First-principles data

## Sr<sub>6</sub>Ca<sub>2</sub>N<sub>4</sub>Se in R3m, no. 160
PET-OMat-S (machine-learned potential) results
volume per atom: 27.1 Å3/atom

## ordered Mg<sub>0.75</sub>Zn<sub>0.25</sub>Se in P4/mmm, no. 123
AM05 results
volume per atom: 20.2 Å3/atom

## TaZr<sub>2</sub>Mn in Immm, no. 71
MACE-MPA-0 (machine-learned potential) results
ΔE<sub>f</sub>: 0.10 eV atom⁻¹

## ordered Zn<sub>0.75</sub>Cd<sub>0.25</sub>S<sub>0.25</sub>Se<sub>0.5</sub>Te<sub>0.25</sub> in P1, no. 1
DFT-PBEsol results
softest optical mode frequency at q = 0 (negative if unstable): 56.42 cm-1

## beta-Sn<sub>3</sub>N<sub>4</sub>
PET-MAD-S 1.6 (machine-learned potential) results
softest optical mode frequency at q = 0 (negative if unstable): 41.80 cm-1

## Zr<sub>3</sub>GeO<sub>8</sub> in I-42m, no. 121, -1% (110) biaxial strain
DFT (r2SCAN) results
volume per atom: 10.9 Å3/atom
lab value: unstrained Zr3GeO8 (I-42m): volume 10.91 Å³/atom (diffraction)

## TiSb<sub>2</sub> in I4/mmm, no. 139
hybrid DFT (HSE06) results
volume per atom: 20.9 Å3/atom
lab value: TiSb2 (I4/mcm): volume 21.42 Å³/atom (293 K, diffraction)

## chalcostibite CuSbS<sub>2</sub>, -1% [001] uniaxial strain
hybrid DFT (HSE06) results
computed direct band gap: 1.583 eV
lab value: unstrained CuSbS2 (Pnma): smallest direct gap 1.6 eV (300 K, optical absorption)

## Rb<sub>6</sub>OTe<sub>2</sub> in P-3m1, no. 164
DFT-PBEsol results
ΔE<sub>f</sub>: -1.01 eV atom⁻¹

## ordered In<sub>0.5</sub>Al<sub>0.25</sub>Ga<sub>0.25</sub>P<sub>0.5</sub>Sb<sub>0.5</sub> in Cm, no. 8
PET-MAD-S 1.6 (machine-learned potential) results
remark: without LO-TO splitting
ω<sub>max</sub>(Γ): 364 cm-1

## Sr<sub>6</sub>TiO<sub>8</sub> in Fm-3m, no. 225
DFT-PBEsol results
computed direct band gap: 3.341 eV

## BaScAgS<sub>2</sub>Se in Cmcm, no. 63
r²SCAN+D3(BJ)-ATM+SOC results
hole conductivity effective mass (directional harmonic mean): 0.534 m₀

## BSiAsN4 in R3
hybrid DFT (HSE06) results
remark: doubtful: two programs disagree under PBEsol
computed band gap E<sub>g</sub>: 5.42 eV

## LiCu<sub>2</sub>SbS<sub>4</sub> in I-42m, no. 121
DFT (r2SCAN) results
CBM effective mass: 0.15 m₀

## Hf<sub>2</sub>ZrIn in P4/mmm, no. 123
RPA@r²SCAN results
ΔE<sub>f</sub>: -0.11 eV atom⁻¹

## FePTe in P21/c
MACE-MPA-0 (machine-learned potential) results
volume per atom: 16.1 Å3/atom

## MgZrPdZn in F-43m
rev-vdW-DF2 results
volume per atom: 17.3 Å3/atom

## CaSn4S5 in Immm
hybrid DFT (HSE06) results
computed band gap E<sub>g</sub>: 0.36 eV

## ordered MgSe<sub>0.75</sub>Te<sub>0.25</sub> in R3m, no. 160
r²SCAN+SOC results
remark: doubtful: it includes the strain energy of another functional's geometry
ΔE<sub>f</sub>: -1.34 eV atom⁻¹

## Ti<sub>3</sub>PtZn<sub>2</sub> in P-3m1, no. 164
DFT-PBEsol results
ΔE<sub>f</sub>: -0.40 eV atom⁻¹

## Ba<sub>2</sub>AuIn<sub>3</sub> in Cm, no. 8, -1.5% (001) biaxial strain
hybrid DFT (HSE06) results
computed band gap E<sub>g</sub>: 0.00 eV

## ordered In<sub>0.4</sub>Ga<sub>0.6</sub>P<sub>0.4</sub>As<sub>0.6</sub> in Imm2, no. 44
DFT-PBEsol results
softest optical mode frequency at q = 0 (negative if unstable): 47.94 cm-1

## InBi in P4/nmm, no. 129
hybrid DFT (HSE06) results
computed band gap E<sub>g</sub>: 0.00 eV

## ordered Al<sub>1.5</sub>Ga<sub>0.5</sub>S<sub>3</sub> in P1, no. 1
DFT-PBEsol results
mean electronic dielectric constant ε<sub>∞</sub>: 5.428
zero-frequency electronic refractive index (directional average): 2.330